Crystal; Symmetry; Case; measured; Functional; Result
RuNiGeSi; P21/m, No. 11; +4.5% (010) biaxial strain; -; DFT (PBE); "density of states within about 0.2 eV of the Fermi level 0.455 states/eV per atom; energy relative to the unstrained cell 48.12 meV/atom; mean in-plane stress, positive in tension 11.97 GPa"
GaAl2BAs4; Cm, No. 8; uniaxial strain ∥ [100]: +1.6%; -; SevenNet-l3i5+D3(BJ) (machine-learned potential); volume 20.5 Å³/atom
NbCu5; R-3c, No. 167; -; -; RPBE; density of states within about 0.4 eV of the Fermi level 0.575 states/eV per atom
ZrTiC2; Pmmn; -; -; DFT (PBE); formation energy -0.84 eV/atom
Fe20B6Sn3; Fm-3m; -; -; DFT (PBE); net magnetic moment 1.35 μB/atom
LaMoP3; Ama2, No. 40; under 1 GPa pressure; -; HSE06 hybrid DFT; calculated band gap 0.00 eV
Al3TeSeS; -; sheet; -; r2SCAN meta-GGA; formation energy -0.74 eV/atom
beta-WSi2; -; -; -; MACE-MPA-0+D3(BJ) (machine-learned potential); lowest optical phonon at the zone centre (negative if imaginary) 129.0 cm⁻¹
NiAs-type MoN; -; -; MoN (P63mc): volume = 10.01 Å³/atom (diffraction); PET-MAD-S 1.6 (machine-learned potential); volume 10.0 Å³/atom
CeRhCd2In3; P-4m2, No. 115; +1% (100) biaxial strain; -; DFT (PBEsol); calculated band gap 0.00 eV
NbWCN; P3m1, No. 156; +2.25% (0001) biaxial strain; -; DFT (PBEsol); "density of states within about 0.2 eV of the Fermi level 0.171 states/eV per atom; mean Fermi velocity 3.074 10⁵ m/s; energy relative to the unstrained cell 26.60 meV/atom; mean in-plane stress, positive in tension 16.84 GPa"
InGaAlP3; P3m1; +2% biaxial strain in the (0001) plane; -; DFT (PBEsol); lowest optical phonon at the zone centre (negative if imaginary) 58.20 cm⁻¹